| formula | space group | functional | atomic volume [Å3/atom] | experiment |
|---|---|---|---|---|
| MgTiO4H2 | Pm | DFT (r2SCAN) | 8.5 | - |
| AuK2Sb | Cmcm | DFT (PBEsol) | 32.8 | - |
| Cd2Ba | Imma | r2SCAN+rVV10 | 31.0 | - |
| OsSbTe | P2_1/c | DFT (r2SCAN) | 22.5 | - |
| RbYO2 | P63/mmc | r2SCAN+rVV10 | 16.8 | - |
| AlCuSbI | R3m | hybrid DFT (HSE06) | 29.1 | - |
| calcium thiogallate (CaGa2S4) | Fddd | DFT (r2SCAN) | 22.1 | CaGa2S4 (P21/c): volume = 22.55 Å³/atom (270 K, diffraction) |
| lithium hexafluoroniobate (LiNbF6) | Fm-3m | DFT (r2SCAN) | 14.9 | - |
| BaMg3In2 | P6/mmm | DFT (r2SCAN) | 28.7 | - |
| MgPbSrS4 | I-4 | DFT (r2SCAN) | 26.7 | - |
| Tl2I3O3 | Cm | r2SCAN+rVV10 | 26.7 | - |
| Hf2Sc3KCs2S10 | C2/m | r2SCAN+rVV10 | 26.5 | - |
| SnSr2GeO6 | I4/m | DFT (r2SCAN) | 12.1 | - |
| thallium chloride (TlCl) | Cmcm | r2SCAN+rVV10 | 29.4 | TlCl (Pm-3m): volume = 29.68 Å³/atom (diffraction) |
| HgMgSrP2 | P2_1/m | DFT (r2SCAN) | 23.6 | - |
| Hg3AuSrCs | P3m1 | DFT (PBEsol) | 31.9 | - |